With EAM (force field), we obtain for the (110) surface plane of Ta2W (space group Cmcm) (9.4 Å thin film) a surface formation energy of 2.61 J/m^2.

With PET-OMat-S (machine-learned potential), we obtain for Zr4CN3 (space group P-3m1) a bulk modulus of 227 GPa.

Calculations on Li2SnPb3Cl10 (space group P1) with MACE-MPA-0 (machine-learned potential) (remark: doubtful: it relaxed to a cell whose proportions differ from the given one's by over 8%) yield a bulk modulus of 16 GPa.

Calculations on the (010) surface plane of ordered CdS0.2Se0.4Te0.4 (space group Cm) (4.4 Å thin film) with mBEEF yield an E_vac − E_VBM of 6.00 eV.

Calculations on the (110) surface plane of Sc3CoIn2 (space group P4/mmm) (4.5 Å thin film) with vdW-DF2 yield a magnetic moment of 0.00 μ_B/atom.

Calculations on Mg5Pd (space group P4/mmm) with HSE06 yield an electronic DOS in a window of about ±0.4 eV centered on the Fermi energy of 0.304 states/eV per atom.

With DD-r2SCANH, we obtain for the neutral point defect V(Si) (site 2 of 5) in GeSi5 (space group Cc) (calculated in a cell of 72 atoms) a maximum site-projected spin moment of 0.198 μ_B.

With DSH, we obtain for the neutral point defect V(Te) (next to 3 Be and 1 Hg) in Be3HgZn2Te6 (space group P3m1) (calculated in a cell of 36 atoms) (remark: doubtful: the moment doesn't fit the electron count, so bands are partly filled on this k-mesh) a computed energy gap between occupied and unoccupied states of 0.000 eV, a net μ_spin per cell of 1 μ_B and a maximum site-projected spin moment of 0.136 μ_B.

With HISS, we obtain for the (100) surface of In2Al3Sb5 (space group I-4m2) (8.9 Å film) a computed VBM–CBM gap of 1.44 eV.

Calculations on LaNi2Pt2Ga6 (space group Amm2) with r2SCAN yield an E_form of -0.66 eV atom⁻¹.

With optB88-vdW, we obtain for the point defect Ba(Ca) in CaSnO3 (space group R-3) (1 out of 6) a computed width of the largest electronic gap close to EF of 2.927 eV and a computed energy gap between occupied and unoccupied states of 2.927 eV. In experiments on undoped CaSnO3 (R-3), the band gap is 4.4 eV (powder, optical absorption).

With r2SCAN, we obtain for TiTaMo2 (space group P4/mmm) an electronic DOS in a window of about ±0.4 eV centered on the Fermi energy of 1.181 states/eV per atom.

Calculations on the neutral point defect V(Fe) (next to 7 Al and 5 Fe) in Fe3Al4 (space group C2/m) (calculated in a cell of 42 atoms) with PBEsol yield an average outward breathing displacement of the defect's nearest neighbours of -0.035 Å and a maximum host-atom displacement Δr_max of 0.205 Å.

Calculations on MgYPd5As2 (space group P4/mmm) with PBEsol yield a volume of 16.6 Å^3/atom.

Calculations on SrGe2IBr5 (space group Cm) with HSE06 (remark: doubtful: it includes the strain energy of another functional's geometry) yield a ΔE_mix vs. C2/m SrGe2Br6 and C2/m SrGe2I6 of -0.581 meV per atom.

Calculations on the point defect Bi(Sn) (9-fold site) in La10Sn4O3 (space group I4/mmm) (1 out of 8) with r2SCAN yield a substitution energy E_sub of -0.34 eV.

Calculations on the (100) surface plane of Al2SSe2 (space group Imm2) (11.4 Å thin film) with PBEsol yield an E_vac − E_VBM of 6.30 eV.

Calculations on the (100) surface of Sc4SiPS2 (space group I-4m2) (5.2 Å film) with HISS yield a work function φ of 3.33 eV.

With PET-MAD-S 1.6 (machine-learned potential), we obtain for TiNb2Ge (space group Cmcm) an E_form of -0.28 eV atom⁻¹.

Calculations on the (100) surface plane of Ba6Mg2In (space group Fmmm) (12.1 Å thin film) with BLYP yield an electronic DOS in a window of about ±0.2 eV centered on the Fermi energy of 0.994 states/eV per atom.

Calculations on the (100) surface plane of Ru2NiCuAl4 (space group I4mm) (4.0 Å thin film) with r2SCAN yield a nearest-neighbor distance averaged over all atoms of 2.493 Å, a film thickness t from the outermost nuclear positions of 2.269 Å and a shortest interatomic distance d_min of 2.442 Å.

Calculations on langasite-type Ca3Al3Si2TaO14 with HSE06 yield a computed width of the largest electronic gap close to EF of 6.458 eV and a computed energy gap between occupied and unoccupied states of 6.458 eV.

With PBEsol, we obtain for the (010) surface of Ga2AlPAs2 (space group Imm2) (17.8 Å film) an E_vac − E_VBM of 5.15 eV.

With HSE06, we obtain for Sn substituting for P (next to 1 Al and 3 Ga) in Ga7AlN6P2 (space group P3m1) (1 in 8) a substitution energy E_sub of 2.85 eV.